r2SCAN+SOC predicts that tetragonal ZrCuGa2 (space group P4/mmm) (at 1.5 GPa) has a near-Fermi-level density of states (DOS, window half-width ≈ 0.2 eV) of 0.328 states/eV per atom and an average electron speed at the Fermi level of 6.416 10⁵ m/s.

DD-r2SCANH predicts that cubic spinel ZnGa2O4 has a calculated E_gap of 5.38 eV.

HSE06 predicts that Ti2GeO (space group R3m) has a near-Fermi-level density of states (DOS, window half-width ≈ 0.2 eV) of 0.393 states/eV per atom and an average electron speed at the Fermi level of 3.892 10⁵ m/s.

optB88-vdW predicts that hexagonal TiSe2 (space group P6_3mc) (+1.6% biaxial strain in the (0001) plane) has a lowest optical phonon frequency at Γ (imaginary shown as negative) of 28.94 cm^-1.

PBEsol+DMFT predicts that orthorhombic CrFePd8Au2 (space group Fmmm) (remark: not the ground state) has a maximum PM-phase persistent d-shell moment of 4.211 μB and a maximum instantaneous local moment of a d shell of 4.321 μB.

PBEsol gives rhombohedral ordered GaAs0.4Sb0.6 (space group R-3m) a calculated E_gap of 0.00 eV.

As measured, unstrained SnO2 (P42/mnm) has a volume of 11.92 Å³/atom (diffraction). r2SCAN gives rutile SnO2 (+0.75% biaxial strain in the (100) plane) an atomic volume of 12.2 Å³ per atom.

HSE03 gives monoclinic Ba2MgAl2As4 (space group C2/m) a calculated E_gap of 0.72 eV.

HSE06+D3 predicts that Al2S2BrI (space group Pmm2) has an atomic volume of 24.8 Å³ per atom.

Experiment gives unstrained CsF (Fm-3m) a band gap of 9.9 eV. GW (G0W0 from PBE) gives rocksalt CsF (space group Fm-3m) (+2.25% biaxial strain in the (001) plane) a calculated E_gap of 7.98 eV.

r2SCAN predicts that hexagonal BaNiCuSi (space group P-6m2) has a near-Fermi-level density of states (DOS, window half-width ≈ 0.2 eV) of 0.532 states/eV per atom.

PBEsol gives orthorhombic K4IBrCl2F4 (space group Amm2) (-1.5% biaxial strain in the (001) plane) an atomic volume of 23.4 Å³ per atom.

mBEEF gives tetragonal BaPb2SnTe4 (space group P4/mmm) a hole effective mass mh* harmonically averaged over directions of 0.190 m_0.

r2SCAN0 predicts that tetragonal In2AlAs2Sb (space group I-4m2) (at 6 GPa) has a calculated direct band gap of 2.113 eV.

vdW-DF-cx gives Cd2Mg5O7 (space group R3m) an effective mass of electrons of 0.32 m_0.

PBEsol predicts that trigonal TiPt2Se4Te2 (space group P-3m1) (remark: doubtful: it includes the strain energy of another functional's geometry) has a formation energy per atom of -0.56 eV/atom.

LDA gives orthorhombic ScTaO4 (space group Cmmm) an atomic volume of 11.6 Å³ per atom.

Experiment gives LiBF4 (P3121) a volume of 12.67 Å³/atom (200 K, diffraction). HSE06 predicts that orthorhombic LiBF4 (space group Cmcm) has an atomic volume of 11.2 Å³ per atom.

MS2 predicts that MgIn2S4 (space group P-42m) (on the lattice of MgIn2Se4) has a calculated E_gap of 1.84 eV.

PBEsol predicts that rhombohedral Zn2AlBiO6 (space group R3) has an atomic volume of 10.7 Å³ per atom.

AM05 predicts that LiRu2B2 (space group P4/mbm) has a calculated E_gap of 0.00 eV.

HISS gives CdRhNiHg (space group F-43m) an atomic volume of 15.6 Å³ per atom.

HSE06 predicts that orthorhombic Mn2FeNi (space group Pmm2) (at 2 GPa) (remark: without LO-TO splitting) has a highest Γ-point phonon frequency of 335 cm^-1.

AM05 predicts that orthorhombic ordered Sc0.625In0.375N (space group Pmmm) (remark: doubtful: it includes the strain energy of another functional's geometry) has a formation energy per atom of -1.32 eV/atom.

r2SCAN+SOC gives monoclinic BaHfS3 (space group C2/m) a formation energy per atom of -2.12 eV/atom.

vdW-DF3-opt1 predicts that monoclinic HfZr2BC (space group C2/c) has a formation energy per atom of -0.60 eV/atom.

SevenNet-0 (machine-learned potential) gives tetragonal CoSc2 (space group I4/mcm) (remark: without LO-TO splitting) a highest Γ-point phonon frequency of 162 cm^-1.

PBEsol gives tetragonal AgPt (space group P4/nmm) (4 + 4 superlattice) a ρ(300 K) of 11.0 μΩ·cm.

r2SCAN predicts that Cu2SnSTe2 (space group Cmc21) has an atomic volume of 25.6 Å³ per atom.

DD-r2SCANH gives triclinic ZnGa2Se3Te (space group P1) a calculated E_gap of 2.40 eV.

HSE06 gives tetragonal CuHg2GaS4 (space group I-4) (on the lattice of CuHg2GaSe4) a calculated E_gap of 0.57 eV.

HSEsol gives tetragonal Ta4Nb2Mo3W3 (space group I4/mmm) a near-Fermi-level density of states (DOS, window half-width ≈ 0.4 eV) of 0.610 states/eV per atom.